compound & space group & system & theory & remark & result & measured \\
\hline
GdFe$_{3}$(BO$_{3}$)$_{4}$ & R32, No. 155 & - & BLYP & - & μ$_{spin}$(Gd) 6.82 μB; μ$_{spin}$(Fe) 3.78 μB & - \\
cotunnite-type SrH$_{2}$ & - & - & r²SCANh & - & a-axis length 6.347 Å; lattice parameter b 3.842 Å; cell length c 7.301 Å & a = 6.382, b = 3.874, c = 7.322 Å (powder X-ray diffraction, on the paper's own axes) \\
zinc-blende BP & F-43m & - & rev-vdW-DF2 & - & incompressibility 164 GPa & bulk modulus 169 GPa \\
Na2Ga2GeS6 & Fdd2 & on the r2SCAN structure & CAM-B3LYP & - & computed smallest valence-to-conduction band separation at the same k-point 6.58 eV & band gap 3.1 eV \\
CsSnI$_{3}$ & Pnma, No. 62 & - & BEEF-vdW & it relaxed far from the starting structure & cell volume per atom 50.1 Å³ per atom & volume 43.59 Å³/atom (300 K, diffraction) \\
orthorhombic Sb$_{2}$Se$_{3}$ & - & - & HSE06+D3 & - & computed smallest valence-to-conduction band separation at the same k-point 1.35 eV & smallest direct gap 1.17 eV (orthorhombic, 298 K) \\
orthorhombic perovskite LaGaO$_{3}$ & - & - & HSEsol & - & heat of formation -2.91 eV atom⁻¹ & - \\
T′-Nd2CuO4 & I4/mmm & - & r²SCAN+D4 & - & cell volume per atom 13.6 Å³ per atom & volume 13.45 Å³/atom (20 K, diffraction) \\